PET-OMat-S (machine-learned potential) predicts that B4HfTa in Immm has a volume of 9.5 Å3/atom.
GGA-PBEsol gives ZrTiO4 (zirconium titanate) in Pmn2_1 a volume of 18.7 Å3/atom.
GGA-PBE gives B3 aluminum arsenide a volume of 24.0 Å3/atom. Experimentally, AlAs (F-43m) has a volume of 22.67 Å³/atom (diffraction).
PET-MAD-S 1.6 (machine-learned potential) gives Si3Sn in Pmma a volume of 23.4 Å3/atom.
rev-vdW-DF2 gives NbSeTe in P6_3mc a volume of 25.3 Å3/atom.
LDA gives Ga3GdO6 in R3 a volume of 10.4 Å3/atom.
GGA-PBE gives NaNbO2 in P63/mmc a volume of 11.2 Å3/atom. Measurements on it find a volume of 11.01 Å³/atom (diffraction).
GGA-PBEsol predicts that AgAl2Co in P4/mmm has a volume of 13.6 Å3/atom.
MACE-MPA-0 (machine-learned potential) predicts that MgSc3 in Imm2 has a volume of 24.2 Å3/atom.
GFN1-xTB (tight binding) predicts that Al4GaP5 in Cm has a volume of 21.6 Å3/atom.
GGA-PBEsol gives Si2SnGe in P21/m a volume of 24.0 Å3/atom.
GGA-PBE gives InAlPAs in P3m1 a volume of 24.9 Å3/atom.